B8CrFe [No. 10] / PBEsol / shortest B–neighbor distance in the first coordination shell 1.702 Å / maximum first-shell bond length around boron 2.236 Å
GaO3Sc [No. 148] / PBEsol / theoretical E_g^dir 4.367 eV
ClLaTe [No. 129], uniaxial [110] strain of -3.6% / PBEsol+D3 / energy relative to the unstrained structure 13.28 meV/atom / uniaxial tensile stress (negative in compression) -4.504 GPa
AlGa2InO6 [No. 146] / HSE06@PBE / theoretical E_g^dir 4.434 eV
NaY2CuS4 [Cmcm], +1.5% uniaxial strain along [001], other dimensions held / PBE0 / theoretical E_g^dir 2.667 eV
MoCo3 [Pm-3m], on the lattice of NbCo3 / PET-OMat-S (machine-learned potential) / incompressibility 182 GPa
FeInO3 [No. 155] / MACE-MPA-0 (machine-learned potential) (remark: not the ground state) / volume per atom 11.9 Å³ per atom [experiment: FeInO3 (P63/mmc): volume 11.67 Å³/atom (296 K, diffraction)]
L10 PtPd [P4/mmm], -1.5% biaxial strain in the (001) plane, other dimensions held / EAM (force field) (remark: without LO-TO splitting) / highest phonon wavenumber at q = 0 (without LO–TO splitting) 207 1/cm